DFT results

monoclinic Mg2ZnCdTe4 (Pm), -2.4% biaxial strain parallel to (001) / GGA-PBEsol / wavenumber of the lowest-lying optical phonon at the Brillouin zone centre (negative if imaginary): 26.82 cm⁻¹ / one-third of the trace of the high-frequency dielectric tensor: 6.993 / n_∞ (orientational average): 2.644
orthorhombic Ba2SiS4 (Ama2), cell parameters taken from Sr2SiS4 / r²SCAN / wavenumber of the lowest-lying optical phonon at the Brillouin zone centre (negative if imaginary): 40.74 cm⁻¹
cubic TiCo2In (Fm-3m) / MACE-MPA-0 (machine-learned potential) / wavenumber of the lowest-lying optical phonon at the Brillouin zone centre (negative if imaginary): 196.7 cm⁻¹
trigonal SnGe3C2 (P3m1), (0001) biaxial strain, ε_∥ = +1.6%, ε_⊥ = 0 / GGA-PBEsol / wavenumber of the lowest-lying optical phonon at the Brillouin zone centre (negative if imaginary): 68.17 cm⁻¹
trigonal GePb2Te3 (P-3m1), P = 2 GPa / DFT-LDA / wavenumber of the lowest-lying optical phonon at the Brillouin zone centre (negative if imaginary): 19.98 cm⁻¹
Hf4NiAl (I422) / r²SCAN / wavenumber of the lowest-lying optical phonon at the Brillouin zone centre (negative if imaginary): 12.28 cm⁻¹
SAt (P-1) / rVV10 / wavenumber of the lowest-lying optical phonon at the Brillouin zone centre (negative if imaginary): 45.36 cm⁻¹
monoclinic Sn3Si5GeC3 (Cm), -1.5% biaxial strain parallel to (001) / GGA-PBEsol / wavenumber of the lowest-lying optical phonon at the Brillouin zone centre (negative if imaginary): 93.93 cm⁻¹
cubic Sc2AlIn (Fm-3m), cell parameters taken from Sc2ZnIn / HSE / wavenumber of the lowest-lying optical phonon at the Brillouin zone centre (negative if imaginary): 175.1 cm⁻¹
orthorhombic CoSi (Pnma), -1.2% biaxial strain parallel to (001) / HSE / wavenumber of the lowest-lying optical phonon at the Brillouin zone centre (negative if imaginary): 138.8 cm⁻¹
triclinic SrYF5 (P-1) / PET-MAD-S 1.6 (machine-learned potential) / wavenumber of the lowest-lying optical phonon at the Brillouin zone centre (negative if imaginary): -138.3 cm⁻¹
monoclinic AlScN2 (C2/m), +3% biaxial strain parallel to (100) / r²SCAN / wavenumber of the lowest-lying optical phonon at the Brillouin zone centre (negative if imaginary): 74.34 cm⁻¹ / one-third of the trace of the high-frequency dielectric tensor: 7.272 / n_∞ (orientational average): 2.697
trigonal InAl3P2As2 (P3m1) / GGA-PBEsol / wavenumber of the lowest-lying optical phonon at the Brillouin zone centre (negative if imaginary): 48.84 cm⁻¹ / mean phonon thermal conductivity κ_ph at a temperature of 300 K: 27.72 W/m-K / lattice contribution to the thermal conductivity normal to the c axis at 300 K: 32.80 W/m-K / lattice thermal conductivity κ_L along c at 300 K: 17.58 W/m-K / lattice thermal conductivity (κ_xx + κ_yy + κ_zz)/3 at 300 K with one isotope per element: 27.77 W/m-K
monoclinic Na2Sn2O5 (C2/m) / r²SCAN / wavenumber of the lowest-lying optical phonon at the Brillouin zone centre (negative if imaginary): -89.34 cm⁻¹ / one-third of the trace of the high-frequency dielectric tensor: 3.154 / n_∞ (orientational average): 1.776
orthorhombic Ta2V3 (Fmmm) / HSE / wavenumber of the lowest-lying optical phonon at the Brillouin zone centre (negative if imaginary): 47.89 cm⁻¹
hexagonal CrC2 (P6/mmm), cell parameters taken from CrB2 / HSE / wavenumber of the lowest-lying optical phonon at the Brillouin zone centre (negative if imaginary): -1065 cm⁻¹
BaSr4O5 (C2/m) / r²SCAN / wavenumber of the lowest-lying optical phonon at the Brillouin zone centre (negative if imaginary): 78.19 cm⁻¹ / mean phonon thermal conductivity κ_ph at a temperature of 300 K: 4.446 W/m-K / lattice thermal conductivity (κ_xx + κ_yy + κ_zz)/3 at 300 K with one isotope per element: 4.453 W/m-K
trigonal Y2ZrRh3 (P-3m1) / PET-OMat-S (machine-learned potential) / wavenumber of the lowest-lying optical phonon at the Brillouin zone centre (negative if imaginary): 79.53 cm⁻¹
tetragonal SnZn4Se5 (I-4m2) / PET-MAD-S 1.6 (machine-learned potential) / wavenumber of the lowest-lying optical phonon at the Brillouin zone centre (negative if imaginary): -34.85 cm⁻¹
alpha-quartz GeO2 (P3121) / GGA-PBEsol / wavenumber of the lowest-lying optical phonon at the Brillouin zone centre (negative if imaginary): 114.1 cm⁻¹ / one-third of the trace of the high-frequency dielectric tensor: 3.207 / n_∞ (orientational average): 1.791 / extraordinary minus ordinary refractive index: 0.034 [experimental value: refractive index 1.708 (crystalline, 4-coordinated Ge, at 589 nm, mean over crystal directions if anisotropic), size of the birefringence 0.04 (hexagonal); GeO2 (P42/mnm): electronic permittivity 4.4 (along c)]
Ni2CuAl3 (Cmmm) / DFT-LDA / wavenumber of the lowest-lying optical phonon at the Brillouin zone centre (negative if imaginary): 82.44 cm⁻¹
solid hydrogen peroxide (HO) (P4_12_12), (110) biaxial strain, ε_∥ = +2.4%, ε_⊥ = 0 / r2SCAN+D3(BJ) / wavenumber of the lowest-lying optical phonon at the Brillouin zone centre (negative if imaginary): 88.34 cm⁻¹
rock-salt PbSe (Fm-3m), -3.6% uniaxial strain along [111], other dimensions held / HSE / wavenumber of the lowest-lying optical phonon at the Brillouin zone centre (negative if imaginary): 44.55 cm⁻¹
monoclinic AgZnGaSe3 (Cm) / PET-MAD-S 1.6 (machine-learned potential) / wavenumber of the lowest-lying optical phonon at the Brillouin zone centre (negative if imaginary): 37.03 cm⁻¹ / mean phonon thermal conductivity κ_ph at a temperature of 300 K: 2.376 W/m-K / lattice thermal conductivity (κ_xx + κ_yy + κ_zz)/3 at 300 K with one isotope per element: 2.398 W/m-K